{"formula": "Zr₄NiPd", "sg": "P4/mmm", "xc": "r²SCAN", "remark": "without LO-TO splitting", "highest optical phonon frequency at Γ [1/cm]": 231}
{"formula": "Ti2CoPb", "sg": "F-43m", "xc": "SevenNet-0 (machine-learned potential)", "remark": "without LO-TO splitting", "highest optical phonon frequency at Γ [1/cm]": 194}
{"formula": "cubic perovskite PbTiO₃", "xc": "HSE12", "volume per atom [Å³ per atom]": 12.0, "observed": "PbTiO3 (P4mm): volume = 12.62 Å³/atom (298 K, diffraction)"}
{"formula": "MgAlGaSnAs₄", "sg": "I-4", "xc": "N12", "remark": "without LO-TO splitting", "highest optical phonon frequency at Γ [1/cm]": 336}
{"formula": "shcherbinaite (V₂O₅)", "case": "-1% biaxial strain in the (001) plane", "xc": "PBE0", "theoretical bandgap energy [eV]": 4.28, "observed": "unstrained V2O5 (orthorhombic alpha-V2O5, Pmmn): optical gap = 2.47 eV (powder, UV-Vis absorption)"}
{"formula": "W8SiGe3", "sg": "P422", "xc": "TM", "theoretical bandgap energy [eV]": 0.00}
{"formula": "MgYAgAu", "sg": "I4/mmm", "xc": "r²SCAN", "volume per atom [Å³ per atom]": 20.6}
{"formula": "Rh₂CuSn", "sg": "Fm-3m", "case": "on the lattice of Rh2CuGe", "xc": "HSE", "DOS within ~0.2 eV of EF [states/eV per atom]": 0.228, "mean Fermi speed [10⁵ m/s]": 9.037}
{"formula": "BeZnHg4TeSe5", "sg": "Cm", "xc": "GGA-PBEsol", "formation enthalpy [eV per atom]": -0.32}
{"formula": "wurtzite-derived BeSiN₂", "case": "+1.6% biaxial strain in the (001) plane, other dimensions held", "xc": "GGA-PBEsol", "theoretical minimum direct band gap [eV]": 5.169}
{"formula": "CaGeS₂", "sg": "Pm", "xc": "MACE-MPA-0 (machine-learned potential)", "volume per atom [Å³ per atom]": 22.8}
{"formula": "HfZrNiSi₃", "sg": "Amm2", "case": "on the lattice of HfTiNiSi3", "xc": "MACE-MPA-0 (machine-learned potential)", "lowest optical-branch frequency at the BZ center (negative for an imaginary mode) [1/cm]": 113.2}
{"formula": "InTe", "sg": "Fm-3m", "xc": "LDA", "volume per atom [Å³ per atom]": 28.5, "observed": "volume = 29.22 Å³/atom (diffraction)"}
{"formula": "NbVPt₂", "sg": "P4/mmm", "xc": "LDA (VWN)", "theoretical bandgap energy [eV]": 0.00}
{"formula": "AlBNP", "sg": "P3m1", "case": "at 10 GPa", "xc": "HSE", "theoretical minimum direct band gap [eV]": 2.477}
{"formula": "HfO₂", "sg": "Pmn2₁", "case": "+1.12% shear strain between [100] and [010]", "xc": "HSE", "theoretical minimum direct band gap [eV]": 5.785, "observed": "unstrained HfO2 (monoclinic, P21/c): smallest direct gap = 5.61 eV (powder, 300 K, diffuse reflectance)"}
{"formula": "Na₂CdSnS₄", "sg": "I-4", "case": "+3.38% shear strain between [110] and [001]", "xc": "GGA-PBEsol", "E_strain [meV per atom]": 1.426, "shear stress [GPa]": 0.514}
{"formula": "SrAlN", "sg": "P4/nmm", "xc": "HSE12s", "compression modulus [GPa]": 72}
{"formula": "LiAgPtSn", "sg": "F-43m", "case": "on the lattice of LiMgPtSn", "xc": "GGA-PBEsol", "DOS within ~0.2 eV of EF [states/eV per atom]": 0.316, "mean Fermi speed [10⁵ m/s]": 10.29}
{"formula": "LiMgHgBi", "sg": "F-43m", "xc": "WC", "volume per atom [Å³ per atom]": 21.7}
{"formula": "MgHgZnSe₃", "sg": "P3m1", "xc": "GGA-PBEsol", "theoretical minimum direct band gap [eV]": 0.250}
{"formula": "BaSr2Pb3Se4S2", "sg": "C2", "xc": "LDA", "remark": "doubtful: it includes the strain energy of another functional's geometry", "formation enthalpy [eV per atom]": -1.31}
{"formula": "MgCdZnO3", "sg": "P-3m1", "case": "-3% uniaxial strain along [0001], other dimensions held", "xc": "GGA-PBEsol", "remark": "without LO-TO splitting", "highest optical phonon frequency at Γ [1/cm]": 604}
{"formula": "In₄BP₅", "sg": "I-4m2", "xc": "GGA-PBEsol", "remark": "without LO-TO splitting", "highest optical phonon frequency at Γ [1/cm]": 563}